MS-PBEl predicts that CaPtCuGe2 (I-4m2, #119) has an atomic volume of 18.3 Å³/atom.

r2SCAN meta-GGA predicts that PdCoIn2 (Fm-3m, #225) has a calculated energy band gap of 0.00 eV.

DFT-LDA gives NbMnRuIr (F-43m, #216) (+1% biaxial strain in the (111) plane) a density of states within about 0.2 eV of the Fermi energy of 0.441 states/eV per atom, a Fermi velocity averaged over the Fermi surface of 3.907 10⁵ m/s, a spin polarisation near the Fermi level of 28.84 % and a maximum site-projected spin moment of 3.573 μ_B.

MACE-MPA-0 (machine-learned potential) predicts that Bi2O2Te (I4/mmm, #139) (+1.6% biaxial strain in the (001) plane) has a strain energy per atom of 4.898 meV per atom and an average of the two in-plane principal stresses (tension taken as positive) of 2.316 GPa.

HSE06 hybrid DFT predicts that wurtzite MgS (P63mc, #186) (started as wurtzite) has a calculated energy band gap of 4.56 eV.

r²SCAN0 predicts that AlSeCl7 (P1, #1) has a calculated minimum vertical band gap of 5.053 eV.

r2SCAN meta-GGA predicts that GaNbO4 (P21212, #18) has an orientationally averaged effective hole mass (harmonic average) of 1.865 m0.

rVV10 gives LaH2Br (R-3m, #166) (at 4.5 GPa) an atomic volume of 17.2 Å³/atom.

HSE06 hybrid DFT gives YNi2Ga (R-3m, #166) a K0 of 99 GPa.

HSE06 hybrid DFT gives Ba2SrCaS4 (P2/m, #10) a calculated minimum vertical band gap of 3.163 eV.

GGA-PBEsol gives K2NbAsO6 (Fm-3m, #225) a heat of formation of -2.03 eV atom⁻¹.

HSE06 hybrid DFT predicts that In2BaCl2Br2 (C2/m, #12) (on the lattice of In2PbCl2Br2) has a calculated minimum vertical band gap of 3.288 eV.

vdW-DF3-opt1 gives VB2 (R-3m) (+0.8% uniaxial strain along [0001]) a density of states within about 0.2 eV of the Fermi energy of 0.202 states/eV per atom.

PET-OMAD-S (machine-learned potential) predicts that D03 Mg3La has an atomic volume of 26.0 Å³/atom. Experimentally, it has a volume of 26.16 Å³/atom (diffraction).

r2SCAN meta-GGA predicts that Mg4Au4GaSn3 (P-43m, #215) has a heat of formation of -0.46 eV atom⁻¹.

HSE06 hybrid DFT predicts that SnGe3Si6 (R3m, #160) (+2.4% biaxial strain in the (0001) plane) has an atomic volume of 23.1 Å³/atom.